How well do first-principles methods describe C16H14Cl2Mo2N6O5 (P-1)?

Volume. Calculations give 11.61 Å³/atom with r2SCAN+rVV10. In the lab it is 11.96 Å³/atom (180 K, diffraction).